DFT results

Task: estimate the CHGNet 0.3.0 (machine-learned potential) result for L10 TiRh (-1% biaxial strain parallel to (001)).
Answer: volume 15 Å3/atom
Measurements on unstrained TiRh (P4/mmm) find a volume of 14.60 Å³/atom (diffraction).

Q: What does r2SCAN give for Ti7C2N5 (space group C2/m)?
A: The volume is 10 Å3/atom.

Task: estimate the r2SCAN result for In3Al2P3As2 (space group R3m) (-1.2% biaxial strain in the (0001) plane).
Answer: volume 24 Å3/atom

Task: estimate the PBEsol result for orthorhombic Sc₃SbIn₂F₁₄ (space group Imm2, no. 44) (under 5 GPa pressure).
Answer: volume 14 Å3/atom

Task: estimate the HSE06 result for PdTe (space group Fm-3m).
Answer: volume 21 Å3/atom
Experimentally, PdTe (P63/mmc) has a volume of 21.17 Å³/atom (diffraction).

Q: What does PET-OMat-S (machine-learned potential) give for CrFe6Ge6 (space group P6/mmm)?
A: The volume is 13 Å3/atom.

Task: estimate the SevenNet-l3i5 (machine-learned potential) result for rhombohedral V₂Ta₃Nb₂C₇ (space group R3m, no. 160).
Answer: volume 11 Å3/atom

Task: estimate the rVV10 result for orthorhombic CH₂ClI (space group Pna2₁, no. 33) (-0.5% biaxial strain parallel to (001)).
Answer: volume 19 Å3/atom
As measured, unstrained CH2ClI (Pna21) has a volume of 20.71 Å³/atom (180 K, diffraction).

Task: estimate the r2SCAN result for tetragonal Ag₃Hg₂F₇ (space group I4/mmm, no. 139) (under 16 GPa pressure).
Answer: volume 13 Å3/atom

Task: estimate the PBEsol result for orthorhombic Mg₃Pt₃Cu₂ (space group Immm, no. 71).
Answer: volume 15 Å3/atom

Q: What does r2SCAN give for monoclinic Ca₅B₃O₉F (space group Cm, no. 8)?
A: The volume is 13 Å3/atom.
Experimentally, Ca5B3O9F (Cm) has a volume of 12.59 Å³/atom (diffraction).

Task: estimate the rVV10 result for monoclinic V₂Se₃ (space group C2/m, no. 12) (+0.8% [010] uniaxial strain).
Answer: volume 20 Å3/atom

Q: What does HSE12 give for tetragonal Zn₈Ge (space group I4/mmm, no. 139)?
A: The volume is 16 Å3/atom.

Q: What does r2SCAN+D3(BJ) give for trigonal MgAl₂HfO₆ (space group P3̄m1, no. 164)?
A: The volume is 11 Å3/atom.

Q: What does vdW-DF-C09 give for rhombohedral CdSbP (space group R3m, no. 160)?
A: The volume is 23 Å3/atom.

Q: What does PBEsol give for Ta4Pd (space group Fmmm)?
A: The volume is 17 Å3/atom.